First-principles data

formula  symmetry  system  theory  remark  result  expt.
hexagonal VB2  -  P = 15 GPa  r²SCAN  -  atomic volume 7.4 A^3/atom  VB2 (P6/mmm) at ambient pressure: volume = 7.93 Å³/atom (295 K, diffraction)
CsCl-type RuAl  -  +4.5% shear, axes [110] and [001]  r²SCAN  without LO-TO splitting  highest-frequency Γ mode without LO–TO splitting 355 cm^-1  -
Nb2RuCu  I4/mmm, tetragonal  -  r²SCAN  without LO-TO splitting  highest-frequency Γ mode without LO–TO splitting 247 cm^-1  -
SiC  P3m1, trigonal  +1.5% biaxial strain parallel to (0001), zero out-of-plane strain  GFN1-xTB (tight binding)  -  strain energy 7.828 meV atom⁻¹; mean in-plane stress (negative in compression) 7.024 GPa  -
Ruddlesden-Popper Sr2TiO4  I4/mmm  -1.5% uniaxial strain along [001]  PBEsol  -  a-axis length 3.891 Å; c lattice constant 12.33 Å; density ρ 5.106 g/cm^3; mean nearest-neighbour distance 2.086 Å; minimum distance from Ti to its nearest neighbors 1.946 Å; maximum distance from Ti to its first-shell neighbors 1.964 Å  unstrained Sr2TiO4 (I4/mmm): density = 4.7 g/cm³; unstrained Sr2TiO4 (tetragonal Ruddlesden-Popper n=1, I4/mmm): a = 3.89, c = 12.609 Å (ceramic, powder XRD)
anti-CdI2-type Ta2C  -  P = 3 GPa  r²SCAN  -  bulk resistivity at room temperature 13.5 μΩ·cm  Ta2C (P-3m1) at ambient pressure: resistivity = 49 μΩ cm (293 K)
zinc-blende GaSb  F-43m  -3.6% biaxial strain in the (001) plane  PET-MAD-S 1.6 (machine-learned potential)  -  strain energy 19.19 meV atom⁻¹; mean in-plane stress (negative in compression) -3.173 GPa  -
CsAu3S2  P-3m1, trigonal  -  r²SCAN  -  density ρ 7.265 g/cm^3; mean nearest-neighbour distance 2.576 Å; a-axis length 6.320 Å; c lattice constant 5.206 Å; mean distance d_avg of the 3 nearest atoms from the S site 2.325 Å  a = 6.192, c = 5.08 Å (diffraction)
C  R-3m  at 3 GPa  LDA  -  calculated energy gap 0.00 eV  C (diamond, Fd-3m) at ambient pressure: band gap = 5.5 eV (298 K)
ceria (CeO2)  -  -  PBEsol  -  low-frequency dielectric constant 28.2  static permittivity = 26 (bulk)
rhombohedral Sb  -  -  optB88-vdW  -  atomic volume 32.1 A^3/atom  volume = 30.20 Å³/atom (diffraction)
Al3PAs2  I-4m2, tetragonal  -  GW (G₀W₀@PBEsol)  -  calculated energy gap 2.05 eV  -
NbMoN2  P6_3/mmc, hexagonal  -  PBE  -  density of states within about 0.2 eV of the Fermi energy 0.291 states/eV per atom  -
CaPt5  P6/mmm  -  PBEsol  doubtful  c-axis ρe-ph at room temperature 12.20 μΩ·cm  -
Sr2ZnN2  I4/mmm, tetragonal  under biaxial strain of +2.25% in the (001) plane  PBEsol  -  atomic volume 19.3 A^3/atom  unstrained Sr2ZnN2 (I4/mmm): volume = 19.24 Å³/atom (diffraction)
TiNbCN  P3m1, trigonal  -  PET-OMat-S (machine-learned potential)  -  lowest Γ-point phonon frequency excluding acoustic modes (imaginary reported as negative) 177.3 cm^-1  -
AgCuAl2  P2/m, monoclinic  -  PBEsol  -  a-axis length 4.560 Å; b 2.863 Å; c lattice constant 4.853 Å; density ρ 6.327 g/cm^3; mean nearest-neighbour distance 2.668 Å; conventional unit cell angle β 111.0 °  -
Hf2Ni2SnGe  P-4m2  -  LDA  -  energy relative to the composition-weighted average of HfNiSn and HfNiGe in their F-43m forms 24.86 meV atom⁻¹  -
K2PdBr4  P4/mmm, tetragonal  uniaxial [001] strain of +1%  SCAN  doubtful  hole conductivity effective mass (directional harmonic mean) 3.432 m_0  -
Zr2Mo2CN  I-4m2  -  r²SCAN  -  lowest Γ-point phonon frequency excluding acoustic modes (imaginary reported as negative) 114.7 cm^-1  -
ZrTiC2  P4/mmm, tetragonal  superlattice with a 1 + 1 repeat  revPBE  -  calculated energy gap 0.00 eV  -
Ta2VN3  P-6, hexagonal  -  MACE-MPA-0 (machine-learned potential)  -  lowest Γ-point phonon frequency excluding acoustic modes (imaginary reported as negative) 67.83 cm^-1  -
WC-type TaAs  -  -  rev-vdW-DF2  -  calculated energy gap 0.00 eV  -
HfNiSn half-Heusler  -  -  PBEsol  without LO-TO splitting  highest-frequency Γ mode without LO–TO splitting 231 cm^-1  -
Ge3Si  P-4m2, tetragonal  under biaxial strain of -3% in the (001) plane  PBEsol  -  G_Hill 51.01 GPa; VRH Young's modulus 128.2 GPa; C11 170.7 GPa; C12 34.92 GPa; C13 57.75 GPa; C33 149.1 GPa  -
AlBNAs  R3m  -  PET-OMat-S (machine-learned potential)  -  atomic volume 12.7 A^3/atom  -
LaAs  Fm-3m, cubic  at the lattice parameters of LaP  PBE  doubtful  density of states within about 0.2 eV of the Fermi energy 0.106 states/eV per atom  -
gamma TiAl  -  -  PBE  -  density of states within about 0.2 eV of the Fermi energy 0.910 states/eV per atom; mean carrier speed at the Fermi energy 3.682 10⁵ m/s; isotropically averaged Drude plasma energy 4.828 eV; free-carrier plasma energy in the ab plane 4.997 eV; free-carrier plasma energy in the c direction 4.471 eV; directionally averaged resistivity–mean free path product 8.853 10⁻¹⁶ Ω m²  -
InAl2P2As  P3m1  -  PBEsol  -  bulk modulus B 74 GPa  -
CdTe  -  under biaxial strain of +1.2% in the (001) plane  WC  -  calculated energy gap 0.53 eV  unstrained CdTe (F-43m): band gap = 1.47 eV (300 K)
phi-AgIn2  -  P = 4 GPa  PBEsol  -  phonon-limited in-plane resistivity ρab at room temperature 7.801 μΩ·cm; c-axis ρe-ph at room temperature 8.541 μΩ·cm; electron-phonon coupling parameter 0.517; mean free path of electrons at room temperature 12.08 nm  -
IrAl2  P4/mmm  -  WC  -  density of states within about 0.2 eV of the Fermi energy 0.330 states/eV per atom; mean carrier speed at the Fermi energy 8.314 10⁵ m/s  -